Computed values

Crystal; Space group; System; Theory; Remark; Result; measured
In₃GaP₃Sb; Pmm2, no. 25; -; SCAN0; -; volume 26 Å³/atom; -
GeSi₅N₈; F4̄3m, no. 216; at p = 6 GPa; r²SCAN; -; "lowest optical phonon frequency at Γ (imaginary shown as negative) 302.6 cm-1; average κL at 300 K 96.85 W/(m K); lattice thermal conductivity (κxx + κyy + κzz)/3 at 300 K with one isotope per element 104.1 W/(m K)"; -
Li2LuAlO4; I-42m; -; PBEsol; -; low-frequency dielectric constant 11; -
SBr; Aea2, no. 41; at p = 2 GPa; LDA; doubtful: it relaxed to a cell whose proportions differ from the given one's by over 8%; volume 22 Å³/atom; SBr (Aea2) at ambient pressure: volume 30.02 Å³/atom (diffraction)
HfZr₃Ru₄Sb₄; P4̄3m, no. 215; -; PBEsol; -; "aggregate compressional wave velocity VP 4.921 km s⁻¹; shear sound speed (polycrystalline) 2.373 km s⁻¹; Debye temperature derived from elastic moduli 290.3 K"; -
Pd₄CuIn₃; P4/mmm, no. 123; -; PBEsol; -; "lowest optical phonon frequency at Γ (imaginary shown as negative) 57.86 cm-1; ρph(300 K) in the ab plane 8.559 μΩ cm; c-axis resistivity due to electron-phonon scattering at 300 K 10.36 μΩ cm; electron-phonon coupling parameter 0.327; conduction-electron mean free path at 300 K 13.61 nm"; -
CaY₄; I4/m, no. 87; -; r²SCAN; -; "mass density 3.795 g/cm³; average nearest-neighbor distance 3.520 Å; lattice parameter a 8.122 Å; unit cell dimension c 5.249 Å; average nearest-neighbor distance at the 12-coordinate Ca site 3.682 Å"; -
AgCu₂SbSe₄; I4̄2m, no. 121; -; r²SCAN; -; "lowest optical phonon frequency at Γ (imaginary shown as negative) 30.35 cm-1; average κL at 300 K 1.387 W/(m K); phonon thermal conductivity perpendicular to the c-axis at 300 K 1.512 W/(m K); lattice contribution to the c-axis thermal conductivity at 300 K 1.135 W/(m K); lattice thermal conductivity (κxx + κyy + κzz)/3 at 300 K with one isotope per element 1.389 W/(m K)"; -
Cd₃ZnSTe₃; P3m1, no. 156; -; r²SCAN; -; "mass density 5.479 g/cm³; average nearest-neighbor distance 2.662 Å; lattice parameter a 4.429 Å; unit cell dimension c 14.58 Å; average nearest-neighbor distance at the 4-coordinate Zn site 2.679 Å"; -
AgGa₂AsS₂; I4̄m2, no. 119; -; HSE06; -; calculated Eg 1.2 eV; -
LiHfPdGa; F-43m; -; SOGGA; -; "orientationally averaged effective hole mass (harmonic average) 0.571 mₑ; polycrystalline shear modulus in the Voigt-Reuss-Hill approximation 70.27 GPa; Hill-averaged Young's modulus 179.6 GPa; second-order elastic constant C11 184.2 GPa; second-order elastic constant C12 110.2 GPa"; -
Al₂MoVN₄; P3m1, no. 156; -; MACE-MPA-0 (machine-learned potential); doubtful: the cell is unstable against strain in DFT; "second-order elastic constant C11 431.9 GPa; second-order elastic constant C12 192.8 GPa; second-order elastic constant C13 129.1 GPa; second-order elastic constant C33 560.8 GPa; second-order elastic constant C44 -452.9 GPa"; -
Ca₂ThTeS₃; Amm2, no. 38; -; r²SCAN; -; low-frequency dielectric constant 12; -
Mn₂CdHgS₃Se; Pm, no. 6; -; MACE-MPA-0 (machine-learned potential); "not the ground state; without LO-TO splitting"; highest optical phonon frequency at Γ 279 cm-1; -
RhZr2; I4/mcm; -; PBEsol; -; volume 19 Å³/atom; -
Sc₃S₂; R3̄m, no. 166; [112̄0], [0001] shear strain component = +4.5%; PBEsol; -; lowest optical phonon frequency at Γ (imaginary shown as negative) 119.7 cm-1; -